1. Bi₂LuO₄Cl (space group P4/mmm): PBE volume 17.0 Å³ per atom; vs experiment: volume 16.18 Å³/atom (diffraction)